Simulation summary

Crystal & Space group & System & Theory & Remark & V/N [Å³ per atom] & expt. \\
\hline
SrEuAu4Sn4 & P4mm & - & SevenNet-l3i5 (machine-learned potential) & - & 25.9 & - \\
SnPb3SeTe2S & Pmm2, orthorhombic & (001) plane strained biaxially by +0.8% & DFT (PBEsol) & - & 30.0 & - \\
Cu4Mg4LaCa & P-1, triclinic & - & DFT (PBEsol) & - & 21.0 & - \\
SnCuO2 & C2/m, monoclinic & (010) plane strained biaxially by -1.5% & r2SCAN+D3(BJ) & - & 16.1 & - \\
RhIrV2 & Cmmm, orthorhombic & - & PET-MAD-S 1.6 (machine-learned potential) & - & 13.5 & - \\
NiSb4Te7 & P-3m1, trigonal & external pressure of 2 GPa & rev-vdW-DF2 & - & 28.4 & - \\
AuSbO2 & R-3m & -1% biaxial strain in the (0001) plane & MACE-MPA-0 (machine-learned potential) & - & 17.5 & - \\
Sc2Zr2O7 & Fd-3m & - & SevenNet-l3i5 (machine-learned potential) & - & 12.4 & - \\
AlIn3P3As & P3m1, trigonal & (0001) plane strained biaxially by -1.5% & GFN1-xTB (tight binding) & - & 24.8 & - \\
Ir2VTa & P4/mmm, tetragonal & P4/mmm configuration, 0% heteroatomic pairs & SevenNet-l3i5 (machine-learned potential) & - & 15.0 & - \\
AgIn2F7 & R-3m & -1.5% uniaxial strain along [0001] & HSE06 hybrid DFT & - & 13.5 & - \\
WHfCSi & R3m, rhombohedral & external pressure of 20 GPa & PET-OMAD-S (machine-learned potential) & doubtful: it relaxed to a cell whose proportions differ from the given one's by over 8% & 12.8 & - \\
Ga2S3 (gallium(III) sulfide) & Cm, monoclinic & - & MACE-MPA-0 (machine-learned potential) & - & 25.2 & Ga2S3 (Cc): volume 21.34 Å³/atom (294 K, diffraction) \\
ZnZrMg & P4/nmm, tetragonal & - & rev-vdW-DF2 & - & 19.7 & - \\
CuZrF6 & I4/m & - & MACE-MPA-0 (machine-learned potential) & - & 17.1 & - \\
fcc Ar & Fm-3m & +1.6% biaxial strain in the (111) plane & HSE06+D3 & - & 43.6 & - \\